crystal	space group	case	functional	cell volume per atom [Å³/atom]	experiment
NbCr2TiO8	Cmmm, #65	-	GGA-PBEsol	10.2	-
YNbO4	P21/c	-	PET-OMAD-S (machine-learned potential)	13.0	YNbO4 (C2/c): volume 12.22 Å³/atom (diffraction)
CuMgF4	Cmmm, #65	-	GGA-PBEsol	11.1	-
Si4GeSn3	Cmm2	-0.8% biaxial strain in the (001) plane	GFN1-xTB (tight binding)	25.0	-